Simulation summary

rock-salt lead selenide (Fm-3m, no. 225) / DFT-r2SCAN / V/N: 29.5 Å^3/atom [lab value: volume = 28.67 Å³/atom (298 K, diffraction)]
ZnSnNb2O8 (C2/c) / DFT-r2SCAN / calculated Eg^dir: 3.68 eV
Y3Ti2N4 (P-3m1, no. 164) / rev-vdW-DF2 / enthalpy of formation: -1.57 eV/atom
Cu2TcBr6 (P21/c, no. 14) / DFT-r2SCAN / magnetic moment: 0.00 μB per atom
K2PdAs2 (Cmcm, no. 63) / DFT-r2SCAN / enthalpy of formation: -0.63 eV/atom
orthorhombic chromium vanadate / a learned potential, Reuss's bound at 300 K, on a structure that the potential relaxed and DFT didn't / MLIP-predicted bulk modulus (Reuss average) at room temperature: 102.2 GPa [lab value: bulk modulus = 63 GPa (orthorhombic CrVO4-type (phase III), 300 K, high-pressure powder XRD)]
Ba2W2N5 (C2/m, no. 12) / r²SCAN+rVV10 / V/N: 16.6 Å^3/atom
Sc2Al3 (Fdd2), (010) surface / DFT-r2SCAN / vacuum work function: 3.70 eV